Task: estimate the r2SCAN meta-GGA result for trigonal Al2BaGe2Sr (P-3m1) (remark: metallic, and in good metals electrons carry most of the heat).
Answer: electronic contribution to the thermal conductivity at room temperature (Wiedemann–Franz law) 6.2 W m-1 K-1, bulk/shear modulus ratio 1.29, longitudinal speed of sound 4.80 km/s, shear sound velocity 2.97 km/s, average sound velocity 3.27 km/s, Debye temperature θD 325 K and minimum lattice contribution to the thermal conductivity 0.66 W m-1 K-1

Task: estimate the r2SCAN meta-GGA result for orthorhombic CuSn2Sr (Cmcm) (remark: metallic, and in good metals electrons carry most of the heat).
Answer: electronic contribution to the thermal conductivity at room temperature (Wiedemann–Franz law) 31 W m-1 K-1, bulk/shear modulus ratio 1.89, longitudinal speed of sound 3.84 km/s, shear sound velocity 2.14 km/s, average sound velocity 2.38 km/s, Debye temperature θD 241 K and minimum lattice contribution to the thermal conductivity 0.52 W m-1 K-1

Q: What does r2SCAN meta-GGA give for hexagonal Ag4PdSr (P-6m2) (remark: metallic, and in good metals electrons carry most of the heat)?
A: The electronic contribution to the thermal conductivity at room temperature (Wiedemann–Franz law) is 110 W m-1 K-1, the bulk/shear modulus ratio is 2.57, the longitudinal speed of sound is 3.83 km/s, the shear sound velocity is 1.94 km/s, the average sound velocity is 2.17 km/s, the Debye temperature θD is 235 K and the minimum lattice contribution to the thermal conductivity is 0.57 W m-1 K-1.

Task: estimate the r2SCAN meta-GGA result for tetragonal Cu6NiRh (P4/mmm) (remark: metallic, and in good metals electrons carry most of the heat).
Answer: electronic contribution to the thermal conductivity at room temperature (Wiedemann–Franz law) 98 W m-1 K-1, bulk/shear modulus ratio 3.70, longitudinal speed of sound 5.08 km/s, shear sound velocity 2.26 km/s, average sound velocity 2.55 km/s, Debye temperature θD 335 K and minimum lattice contribution to the thermal conductivity 1.0 W m-1 K-1

Q: What does r2SCAN meta-GGA give for cubic AlGaNi2 (Fm-3m) (remark: metallic, and in good metals electrons carry most of the heat)?
A: The electronic contribution to the thermal conductivity at room temperature (Wiedemann–Franz law) is 100 W m-1 K-1, the bulk/shear modulus ratio is 2.68, the longitudinal speed of sound is 5.96 km/s, the shear sound velocity is 2.97 km/s, the average sound velocity is 3.34 km/s, the Debye temperature θD is 436 K and the minimum lattice contribution to the thermal conductivity is 1.3 W m-1 K-1.

Task: estimate the r2SCAN meta-GGA result for MoSi2-type Ti2Zn (I4/mmm) (remark: metallic, and in good metals electrons carry most of the heat).
Answer: electronic contribution to the thermal conductivity at room temperature (Wiedemann–Franz law) 16 W m-1 K-1, bulk/shear modulus ratio 2.04, longitudinal speed of sound 6.04 km/s, shear sound velocity 3.28 km/s, average sound velocity 3.66 km/s, Debye temperature θD 432 K and minimum lattice contribution to the thermal conductivity 1.1 W m-1 K-1

Q: What does r2SCAN meta-GGA give for HfTiCu (P4/nmm) (remark: metallic, and in good metals electrons carry most of the heat)?
A: The electronic contribution to the thermal conductivity at room temperature (Wiedemann–Franz law) is 22 W m-1 K-1, the bulk/shear modulus ratio is 2.16, the longitudinal speed of sound is 4.69 km/s, the shear sound velocity is 2.51 km/s, the average sound velocity is 2.80 km/s, the Debye temperature θD is 325 K and the minimum lattice contribution to the thermal conductivity is 0.82 W m-1 K-1.

Task: estimate the r2SCAN meta-GGA result for hexagonal AuGeLa (P63mc) (remark: metallic, and in good metals electrons carry most of the heat).
Answer: electronic contribution to the thermal conductivity at room temperature (Wiedemann–Franz law) 6.7 W m-1 K-1, bulk/shear modulus ratio 2.01, longitudinal speed of sound 3.90 km/s, shear sound velocity 2.13 km/s, average sound velocity 2.38 km/s, Debye temperature θD 245 K and minimum lattice contribution to the thermal conductivity 0.55 W m-1 K-1

Q: What does r2SCAN meta-GGA give for tetragonal BaRh2Sn2 (I4/mmm) (remark: metallic, and in good metals electrons carry most of the heat)?
A: The electronic contribution to the thermal conductivity at room temperature (Wiedemann–Franz law) is 31 W m-1 K-1, the bulk/shear modulus ratio is 1.95, the longitudinal speed of sound is 3.75 km/s, the shear sound velocity is 2.07 km/s, the average sound velocity is 2.31 km/s, the Debye temperature θD is 237 K and the minimum lattice contribution to the thermal conductivity is 0.52 W m-1 K-1.

In the lab, AsBaPt (P63/mmc) shows a Debye temperature of 211 K (calorimetric, low-temperature specific heat).
Q: What does r2SCAN+rVV10 give for cubic AsBaPt (P213) (remark: metallic, and in good metals electrons carry most of the heat)?
A: The Wiedemann–Franz estimate of the electron thermal conductivity in PBEsol at room temperature is 4.9 W m-1 K-1, the bulk/shear modulus ratio is 3.24, the longitudinal speed of sound is 3.58 km/s, the shear sound velocity is 1.67 km/s, the average sound velocity is 1.88 km/s, the Debye temperature θD is 191 K and the minimum lattice contribution to the thermal conductivity is 0.45 W m-1 K-1.

Task: estimate the r2SCAN meta-GGA result for tetragonal Al3CuNd (I4mm) (remark: metallic, and in good metals electrons carry most of the heat).
Answer: electronic contribution to the thermal conductivity at room temperature (Wiedemann–Franz law) 62 W m-1 K-1, bulk/shear modulus ratio 1.54, longitudinal speed of sound 5.77 km/s, shear sound velocity 3.40 km/s, average sound velocity 3.77 km/s, Debye temperature θD 421 K and minimum lattice contribution to the thermal conductivity 0.99 W m-1 K-1

Task: estimate the r2SCAN meta-GGA result for cubic HfIr7 (Fm-3m) (remark: metallic, and in good metals electrons carry most of the heat).
Answer: electronic contribution to the thermal conductivity at room temperature (Wiedemann–Franz law) 79 W m-1 K-1, bulk/shear modulus ratio 1.61, longitudinal speed of sound 5.35 km/s, shear sound velocity 3.12 km/s, average sound velocity 3.46 km/s, Debye temperature θD 420 K and minimum lattice contribution to the thermal conductivity 1.1 W m-1 K-1

Task: estimate the r2SCAN meta-GGA result for rhombohedral AgAl4 (R-3m) (remark: metallic, and in good metals electrons carry most of the heat).
Answer: electronic contribution to the thermal conductivity at room temperature (Wiedemann–Franz law) 150 W m-1 K-1, bulk/shear modulus ratio 2.29, longitudinal speed of sound 5.92 km/s, shear sound velocity 3.11 km/s, average sound velocity 3.48 km/s, Debye temperature θD 409 K and minimum lattice contribution to the thermal conductivity 1.1 W m-1 K-1

Q: What does r2SCAN meta-GGA give for LaNiRhZn (R3m) (remark: metallic, and in good metals electrons carry most of the heat)?
A: The electronic contribution to the thermal conductivity at room temperature (Wiedemann–Franz law) is 19 W m-1 K-1, the bulk/shear modulus ratio is 2.41, the longitudinal speed of sound is 3.78 km/s, the shear sound velocity is 1.96 km/s, the average sound velocity is 2.19 km/s, the Debye temperature θD is 244 K and the minimum lattice contribution to the thermal conductivity is 0.60 W m-1 K-1.

Task: estimate the r2SCAN meta-GGA result for tetragonal Mg2SrZn2 (I4/mmm) (remark: metallic, and in good metals electrons carry most of the heat).
Answer: electronic contribution to the thermal conductivity at room temperature (Wiedemann–Franz law) 72 W m-1 K-1, bulk/shear modulus ratio 2.17, longitudinal speed of sound 4.18 km/s, shear sound velocity 2.23 km/s, average sound velocity 2.50 km/s, Debye temperature θD 258 K and minimum lattice contribution to the thermal conductivity 0.58 W m-1 K-1

Q: What does r2SCAN meta-GGA give for monoclinic CrRh2Se4 (C2/m) (remark: metallic, and in good metals electrons carry most of the heat)?
A: The Wiedemann–Franz estimate of the electron thermal conductivity in PBEsol at room temperature is 4.6 W m-1 K-1, the bulk/shear modulus ratio is 1.92, the longitudinal speed of sound is 4.29 km/s, the shear sound velocity is 2.38 km/s, the average sound velocity is 2.65 km/s, the Debye temperature θD is 294 K and the minimum lattice contribution to the thermal conductivity is 0.70 W m-1 K-1.